Calculated properties

Compound & Space group & System & Functional & Remark & Formation energy [eV per atom] & experiment \\
\hline
TiVGeSi3 & C2 & - & DFT (PBE) & doubtful: it includes the strain energy of another functional's geometry & -0.41 & - \\
Ba2PCl & R-3m & - & DFT (PBEsol) & doubtful: it includes the strain energy of another functional's geometry & -1.71 & - \\
VMo3Te2S6 & Pm & - & vdW-DF-cx & doubtful: it includes the strain energy of another functional's geometry & -0.77 & - \\
GaAlO3 & R32 & - & DFT (PBE) & doubtful: it includes the strain energy of another functional's geometry & -2.37 & - \\
orthorhombic WTe2 & - & 2D sheet, 1L & DFT-LDA & doubtful: it includes the strain energy of another functional's geometry & -0.06 & - \\
TaNb3Al12 & Pmmm & - & r2SCAN meta-GGA & doubtful: it includes the strain energy of another functional's geometry & -0.46 & - \\
TiMoFe2 & P4/mmm & - & DFT-LDA & doubtful: it includes the strain energy of another functional's geometry & -0.14 & - \\
Sn3SiS4Se4 & P1 & - & DFT (PBEsol) & - & -0.37 & - \\
D0c Pt3Al & - & - & DFT (PBE) & doubtful: it includes the strain energy of another functional's geometry & -0.68 & Pt3Al (P4/mbm): formation enthalpy = -280 kJ/mol (quoted from the de Boer 1988 and Pretorius 1991 compilations) \\
Hf4TiSe10 & C2/m & 2D sheet, 1L & r2SCAN+D3(BJ) & - & -1.42 & - \\
In4SbP3 & P-43m & - & PET-MAD-S 1.6 (machine-learned potential) & - & -0.29 & - \\
WZr3Se8 & Pmm2 & - & rev-vdW-DF2 & - & -0.99 & - \\
Ba4F4BrClI2 & I4mm & - & PW91 & doubtful: it includes the strain energy of another functional's geometry & -3.09 & - \\
hexagonal InGaO3 & P6_3/mmc & - & DFT (PBE) & doubtful: it includes the strain energy of another functional's geometry & -1.68 & - \\
HfZrCl8 & P-1 & - & PBE+D3(BJ) & - & -1.93 & - \\
CaMgTe2 & P3m1 & - & LAK & doubtful: it includes the strain energy of another functional's geometry & -1.21 & - \\
BaTe2O6 & Cmcm & - & MACE-MPA-0 (machine-learned potential) & - & -1.72 & - \\
Li5PCl2 & P2/m & - & MACE-MPA-0 (machine-learned potential) & - & -1.25 & - \\
Ta5NbCN2 & P1 & - & r2SCAN meta-GGA & - & -0.94 & - \\
WMoSTe3 & Pmn2_1 & - & PET-OMAD-S+D3(BJ) (machine-learned potential) & - & -0.32 & - \\
Mg3Zn2CdTe6 & P31m & - & PET-OMat-S (machine-learned potential) & - & -0.67 & - \\
LiNbO3-type GaFeO3 & - & - & DFT (PBE) & not the ground state; doubtful: it includes the strain energy of another functional's geometry & -1.56 & - \\
BiSb3SeTe5 & Cm & - & DFT-LDA & doubtful: it includes the strain energy of another functional's geometry & -0.15 & - \\
Pt2AuGa3 & C2 & - & PET-OMat-S (machine-learned potential) & doubtful: it relaxed to a cell whose proportions differ from the given one's by over 8% & -0.43 & - \\
Rb2Cd8As5P & Pm & - & SevenNet-l3i5 (machine-learned potential) & - & -0.25 & - \\
MnS2 & Pnma & - & DFT (PBEsol) & not the ground state & -0.54 & MnS2 (Pa-3): formation enthalpy = -225.71 kJ/mol (298 K) \\
SnSi2CGe2 & Imm2 & - & PET-OMat-S (machine-learned potential) & - & 0.36 & - \\
Al3In9S14 & Pm & - & r2SCAN meta-GGA & doubtful: it includes the strain energy of another functional's geometry & -0.76 & - \\
HfZrFe4 & P-6m2 & - & DFT (PBEsol) & - & -0.33 & - \\
Sn2Pt2Se5S3 & - & sheet & PET-OMAD-S (machine-learned potential) & - & -0.39 & - \\
SrCdF4 & R-3m & - & DFT-LDA & - & -3.37 & - \\
Ni2GeSi & Pmn2_1 & - & DFT (PBE) & - & -0.40 & - \\